Simulation summary

According to HSE06+D3, BiAgCs2Cl6 double perovskite has an isotropic shear modulus of 10.7 GPa, an isotropic Young's modulus of 28.7 GPa, an isotropic Poisson's ratio of 0.336, an elastic constant C11 of 49.3 GPa, an elastic constant C12 of 19.0 GPa and an elastic constant C13 of 19.0 GPa. Experimentally, BiAgCs2Cl6 (Fm-3m) has a C11 of 42.8 GPa (single crystal, 293 K, Brillouin light scattering) and a C12 of 21.2 GPa (single crystal, 293 K, Brillouin light scattering).
At the vdW-DF3-opt2 level, cubic Na (#229) shows an isotropic shear modulus of 2.57 GPa, an isotropic Young's modulus of 6.99 GPa, an isotropic Poisson's ratio of 0.358, an elastic constant C11 of 9.0 GPa, an elastic constant C12 of 7.9 GPa and an elastic constant C13 of 7.9 GPa. Measurements on Na (Im-3m) find a shear modulus of 2.53 GPa, a Young's modulus of 3.9 GPa (polycrystal, 295 K, nanoindentation), a Poisson's ratio of 0.361 (Voigt-Reuss-Hill average of measured elastic constants), a C11 of 7 GPa (single crystal, 300 K) and a C12 of 6.25 GPa (single crystal, 298 K).
At the SCAN level, 3R-GaAgO2 shows an isotropic shear modulus of 51.7 GPa, an isotropic Young's modulus of 140 GPa, an isotropic Poisson's ratio of 0.355, an elastic constant C11 of 264 GPa, an elastic constant C12 of 87.3 GPa and an elastic constant C13 of 81.7 GPa.
According to revPBE+D3, KAl3(SO4)2(OH)6 (R-3m) has an isotropic shear modulus of 52.3 GPa, an isotropic Young's modulus of 122 GPa, an isotropic Poisson's ratio of 0.170, an elastic constant C11 of 182 GPa, an elastic constant C12 of 44.8 GPa and an elastic constant C13 of 24.4 GPa.
According to PBE+D3, Sr (Fm-3m) has an isotropic shear modulus of 7.15 GPa, an isotropic Young's modulus of 18.0 GPa, an isotropic Poisson's ratio of 0.260, an elastic constant C11 of 15.2 GPa, an elastic constant C12 of 11.2 GPa and an elastic constant C13 of 11.2 GPa. When it is measured, the shear modulus is 6.03 GPa (α (A1), 298 K), the Young's modulus is 15.7 GPa (fcc, 300 K, annealed), the Poisson's ratio is 0.28 (fcc, polycrystal, derived from measured elastic moduli), the C11 is 17 GPa (from measured phonon spectra) and the C12 is 12.04 GPa (from measured phonon spectra).
According to optB86b-vdW, rock-salt NaCl has an isotropic shear modulus of 16.5 GPa, an isotropic Young's modulus of 41.1 GPa, an isotropic Poisson's ratio of 0.243, an elastic constant C11 of 59.1 GPa, an elastic constant C12 of 10.5 GPa and an elastic constant C13 of 10.5 GPa. Measurements on it find a shear modulus of 15 GPa (halite), a Young's modulus of 38 GPa (cubic, 293 K, polycrystal average from single-crystal data), a Poisson's ratio of 0.25 (298 K), a C11 of 57.33 GPa (4.2 K) and a C12 of 12.4 GPa (cubic, single crystal).
At the PBE0 level, half-Heusler CoHfSb (#216) shows an isotropic shear modulus of 96.0 GPa, an isotropic Young's modulus of 240 GPa, an isotropic Poisson's ratio of 0.249, an elastic constant C11 of 313 GPa, an elastic constant C12 of 81.9 GPa and an elastic constant C13 of 81.9 GPa. When it is measured, the Young's modulus is 192 GPa (half-Heusler, polycrystal, spark plasma sintered, PEM).
According to vdW-DF2, bixbyite Y2O3 has an isotropic shear modulus of 58.8 GPa, an isotropic Young's modulus of 153 GPa, an isotropic Poisson's ratio of 0.304, an elastic constant C11 of 199 GPa, an elastic constant C12 of 96.2 GPa and an elastic constant C13 of 96.2 GPa. Experimentally, Y2O3 (Ia-3) has a shear modulus of 69.6 GPa (ceramic, 298 K, extrapolated to zero porosity), a Young's modulus of 170 GPa (ceramic), a Poisson's ratio of 0.3 (polycrystal, 99.99% dense, ultrasonic pulse-echo), a C11 of 224 GPa (cubic) and a C12 of 112 GPa (cubic).
According to r²SCAN+D4, spinel CdCr2Se4 (Fd-3m) has an isotropic shear modulus of 27.7 GPa, an isotropic Young's modulus of 74.1 GPa, an isotropic Poisson's ratio of 0.337, an elastic constant C11 of 99.2 GPa, an elastic constant C12 of 64.1 GPa and an elastic constant C13 of 64.1 GPa.
According to r²SCANh, rock-salt SrO (Fm-3m) has an isotropic shear modulus of 60.9 GPa, an isotropic Young's modulus of 151 GPa, an isotropic Poisson's ratio of 0.238, an elastic constant C11 of 187 GPa, an elastic constant C12 of 50.2 GPa and an elastic constant C13 of 50.2 GPa. Experimentally, it has a shear modulus of 58.7 GPa, a Young's modulus of 142.3 GPa (300 K, Hill average of single-crystal elastic constants), a Poisson's ratio of 0.235 (isotropic average of measured elastic constants), a C11 of 160.1 GPa (rock salt, single crystal) and a C12 of 45 GPa (NaCl type, single crystal, 298 K).
At the PBE level, orthorhombic V2Ni3O8 (#64) shows an isotropic shear modulus of 62.4 GPa, an isotropic Young's modulus of 162 GPa, an isotropic Poisson's ratio of 0.294, an elastic constant C11 of 204 GPa, an elastic constant C12 of 86.7 GPa and an elastic constant C13 of 88.8 GPa.
According to RPBE, forsterite (Mg2SiO4) (Pnma) has an isotropic shear modulus of 67.8 GPa, an isotropic Young's modulus of 168 GPa, an isotropic Poisson's ratio of 0.241, an elastic constant C11 of 170 GPa, an elastic constant C12 of 61.7 GPa and an elastic constant C13 of 52.9 GPa. Experiment gives it a shear modulus of 81 GPa (olivine, 298 K), a Young's modulus of 201.39 GPa (forsterite) and a Poisson's ratio of 0.242 (296 K, quoted from Chung).